Compound; Space group; System; experiment; Theory; Remark; Result
B1 LiH; -; (001)-plane biaxial strain: -2%; unstrained LiH (Fm-3m): volume = 8.45 Å³/atom (diffraction); GGA-PBEsol; -; volume 7.6 A^3/atom
SbNbCl4I4; Pmmm; -; -; GGA-PBEsol; doubtful: it includes the strain energy of another functional's geometry; formation enthalpy -0.82 eV atom⁻¹
2H-AlN; -; -; volume = 10.43 Å³/atom (diffraction); GGA-PBEsol; -; volume 10.5 A^3/atom
Hf3Si3N8; Imm2; -; -; LDA; -; volume 10.9 A^3/atom
ordered Cd0.25Zn0.75Se; #8; under an applied pressure of 12 GPa; Cd0.25Zn0.75Se (alloy, F-43m): band gap = 2.46 eV (film, 15 K, photoluminescence); HSE06@PBE; -; calculated lowest direct bandgap 2.383 eV
ordered ScIn0.5Al0.5O3; #187; -; -; GGA-PBEsol; -; calculated energy gap 2.50 eV
Mo3ReS8; #44; uniaxial [100] strain of +1.5%; -; rev-vdW-DF2; -; volume 18.1 A^3/atom
LaSbO3; #11; same cell size and shape as LaAsO3; -; GGA-PBE; -; "mean distance to the closest neighbouring atom 2.065 Å; average nearest-neighbor distance at the 3-coordinate Sb site 1.979 Å"
ordered W0.75Mo0.25TiSi2; #6; -; -; r²SCAN; -; "shortest W–neighbor distance in the first coordination shell 2.479 Å; longest W–X distance (X = first-shell neighbor) 2.628 Å"
ordered In1.5Al0.5O3; #146; -; -; MACE-MPA-0+D3(BJ) (machine-learned potential); -; lowest q = 0 optical phonon frequency ν_opt (minus sign if imaginary) 130.6 1/cm
ordered Si0.5Sn0.5; #119; under an applied pressure of 1.5 GPa; -; GGA-PBEsol; -; ΔV/V0 -1.878 %
ordered AlP0.5Sb0.5; #166; -; -; LDA; -; total density of states (TDOS) at EF 0.356 states/eV per atom